Computed values

HgGe2Br6 [P-3m1] / MACE-MPA-0 (machine-learned potential) (remark: doubtful: it includes the strain energy of another functional's geometry) / formation energy per atom -0.67 eV per atom
NaBaZrBiO6 [P42/mmc] / MACE-MPA-0 (machine-learned potential) / formation energy per atom -2.30 eV per atom
Sc2FeSe4 [Fd-3m] / PET-OMat-S (machine-learned potential) / formation energy per atom -1.19 eV per atom
VSSe [P3m1] / r2SCAN+rVV10 (remark: doubtful: it includes the strain energy of another functional's geometry) / formation energy per atom -0.94 eV per atom
Mg10TlCd [C2] / PBE / formation energy per atom -0.03 eV per atom
GaAlO3 [R-3c] / PBE+D3(BJ) (remark: doubtful: it includes the strain energy of another functional's geometry) / formation energy per atom -2.41 eV per atom
Ni3PdGe4 [Pm] / PW91 (remark: doubtful: it includes the strain energy of another functional's geometry) / formation energy per atom -0.31 eV per atom
BaPbHf2O6 [P4/mmm] / SCAN (remark: doubtful: it includes the strain energy of another functional's geometry) / formation energy per atom -3.28 eV per atom
AuAgTl6 [R-3m] / PBEsol (remark: doubtful: it includes the strain energy of another functional's geometry) / formation energy per atom 0.14 eV per atom
Pt2Se3Te [P-3m1] / r²SCAN (remark: doubtful: it includes the strain energy of another functional's geometry) / formation energy per atom -0.41 eV per atom
CsCl-type TiRu / rSCAN / formation energy per atom -0.83 eV per atom [measured: formation enthalpy = -154 kJ/mol (calorimetry)]
ordered Ga0.5Al0.5Sb [P3m1] / PET-OMat-S (machine-learned potential) / formation energy per atom -0.14 eV per atom
Co2PtNi5 [P4/mmm] / PBEsol / formation energy per atom -0.01 eV per atom
InBNP [R3m] / PET-OMat-S (machine-learned potential) / formation energy per atom -0.19 eV per atom
ordered Ti0.5Hf0.5SnO4 [P-1] / MACE-MPA-0 (machine-learned potential) / formation energy per atom -2.60 eV per atom
AuBiSn2 [P-3m1] / r²SCAN (remark: doubtful: it includes the strain energy of another functional's geometry) / formation energy per atom 0.01 eV per atom
LiGaV2O7 [C2] / PBE+U / formation energy per atom -2.35 eV per atom
rhombohedral BiAlO3 [R3c] / PBE (remark: doubtful: it includes the strain energy of another functional's geometry) / formation energy per atom -2.03 eV per atom
Ce2ZrS6 [P-3m1] / SevenNet-0 (machine-learned potential) / formation energy per atom -1.64 eV per atom
ZrN [P63/mmc] / PBEsol / formation energy per atom -1.60 eV per atom [measured: ZrN (Fm-3m): formation enthalpy = -87 kcal/mol (298 K)]
AsNbO4 [Pmn2_1] / SevenNet-0+D3(BJ) (machine-learned potential) / formation energy per atom -1.87 eV per atom
B1 LiCl / PBE+D4 / formation energy per atom -1.99 eV per atom [measured: formation enthalpy = -408.8 kJ/mol (cubic, 298 K)]
Rb3SbSe4 [I-42m] / PET-OMat-S (machine-learned potential) / formation energy per atom -0.77 eV per atom
B2NP [P-3m1] / rVV10 / formation energy per atom 1.28 eV per atom